Computed values

crystal; symmetry; system; method; result; measured
Pd-Ag-Sn compound Pd4AgSn; No. 12; -; r²SCAN+D3(BJ); atomic volume 16 Å³/atom; -
PdGeS3; No. 36; two-dimensional structure, 1 layer; r²SCAN+rVV10; valence band maximum below the vacuum level 5.8 eV; -
Gd2Ti2O7; Fd-3m; -; SCAN+rVV10; largest atomic spin magnetic moment 6.825 μ_B; ordered moment = 6.7 μB (for Gd, give or take 0.1, the largest, on the ordered three quarters of sites, at 0.03 K, by neutron diffraction, on a powder)
NaIBr2; No. 194; (11-20) surface, 9.2 Å film; r²SCAN; surface energy per unit area 0.1 J/m^2; -
MnGaSn; I4/mmm; (001) surface, 6.1 Å film; PET-OMat-S (machine-learned potential); surface energy per unit area 0.6 J/m^2; -
Ti-Nb-Mn-Ru compound TiNbMnRu; No. 99; -; r²SCAN+rVV10; atomic volume 14 Å³/atom; -
IrCo2Ag; R-3m; -; PET-OMat-S (machine-learned potential); "Hill-averaged shear modulus GH 73.10 GPa; VRH-averaged elastic modulus E 191.9 GPa; elastic tensor component C11 348.3 GPa; elastic tensor component C12 129.5 GPa; elastic tensor component C13 86.12 GPa; elastic tensor component C33 263.1 GPa"; -
Sc-Cu-Al-In compound Sc6Cu4AlIn; No. 139; -; r²SCAN; E_f -0.4 eV atom⁻¹; -
In7GaSe8 (indium gallium selenide); No. 8; two-dimensional structure, 1 layer; HSE12s+SOC; CBM effective mass 0.19 mₑ; -
Pd-Cu compound PdCu5; No. 65; (100) surface, 5.5 Å film; r²SCAN; "average distance from each atom to its closest neighbor 2.505 Å; distance between the top and bottom atomic planes of the slab 3.771 Å; shortest nearest-neighbor distance 2.454 Å"; -
FeCd4OTe4; No. 82; -; SCAN+rVV10; largest atomic spin magnetic moment 3.372 μ_B; -
YSc7N8 (yttrium scandium nitride); No. 225; neutral point defect V_N (next to 5 Sc and 1 Y), 32-atom cell, from the pure elements; PET-MAD-S 1.6 (machine-learned potential); formation enthalpy 4.4 eV; -